First-principles data

| Crystal | Space group | Case | Functional | Remark | Magnetic moment per atom [μB per atom] | lab value |
|---|---|---|---|---|---|---|
| MnFeCo3Pd3 | P4mm | +0.8% biaxial strain in the (001) plane | PBE | - | 1.61 | - |
| HfMn6Sn6 | P6/mmm | spins alternating (10-11) planes | PBEsol | - | 0.00 | - |
| SmLa | P4/mmm | - | PBEsol | - | 3.21 | - |
| MnAu | C2/m | (100)-plane biaxial strain: -1.5%, cell clamped out of plane | rSCAN | - | 0.00 | - |
| Cr2O3 | R-3c | (10-10) plane strained biaxially by +2% | WC | - | 0.00 | - |
| VWO4 | Cmmm | - | PBEsol | not the ground state | 0.27 | - |
| Ni2Si | Fm-3m | same cell size and shape as Pd2Si | r²SCAN | - | 0.13 | - |
| CoMnP | P-62m | - | PBE | - | 0.99 | CoMnP (Pnma): saturation moment per atom 1.01 μB (powder, magnetization) |
| FeGe2 | Fmmm | - | r²SCAN | - | 0.00 | - |
| BaSrRu2O6 | Imm2 | +3% strain along [010], no Poisson relaxation | PBEsol | - | 0.34 | - |
| spinel Co2SiO4 | - | - | LDA | - | 0.86 | - |
| Cr2HfZrN4 | Cmmm | (001) plane strained biaxially by -4.5% | LDA | - | 0.66 | - |